DFT results

Pb3SnSe4 in I4/mmm, No. 139 by DFT-r2SCAN -> formation energy -0.61 eV per atom
In2Ga2N3As in P3m1, No. 156 by DFT-HSE06 -> density of states within about 0.4 eV of the Fermi level 0.054 states/eV per atom
HfNiGe in Pnma, (100) surface, 6.4 Å film by DFT-PBEsol -> work function 4.56 eV
In3Ga3P2As4 in P1, No. 1, neutral As monovacancy (site 3 of 4), 24-atom host supercell, chemical potentials taken from the elemental phases by DFT-PBEsol -> formation energy 1.93 eV
FeIrB, (100)-oriented film, thickness t ≈ 8 Å (ordered-cell indices), Mn substitution at the outermost Fe sites by DFT-r2SCAN -> magnetic moment 1.07 μB per atom
CdZn7Te8 in P3m1, neutral Te vacancy (site 4 of 8), 48-atom cell by DFT-HSE06 -> calculated widest gap near the Fermi level 1.930 eV, calculated gap between filled and empty levels 1.930 eV
(1 0 0)-oriented RaSr2F6 surface in I4/mmm, No. 139, 6.3 Å thick by r²SCAN+rVV10 -> electron affinity 0.65 eV
(10-10)-oriented FeCo4Pt surface in P6/mmm, No. 191, 13.8 Å thick by DFT-r2SCAN -> surface energy 2.30 J/m²
(10-10)-oriented Ta2Fe3Ga surface in P63/mmc, No. 194, 4.2 Å thick by HSEsol -> density of states within about 0.2 eV of the Fermi level 0.450 states/eV per atom, spin polarisation near the Fermi level 4.56 %, largest spin moment on one atom 3.454 μB
HfIrGe in Pnma, No. 62 by HSEsol -> calculated band gap 0.00 eV; vs expt.: band gap = 0 eV (a metal, no gap)
BaSe2S in P-421m, (100) surface, 10.6 Å film by mTASK -> ionization energy 5.15 eV
H4NF-III by DFT-HSE06 -> volume 5.9 Å³ per atom; vs expt.: H4NF (P63mc): volume = 10.17 Å³/atom (diffraction)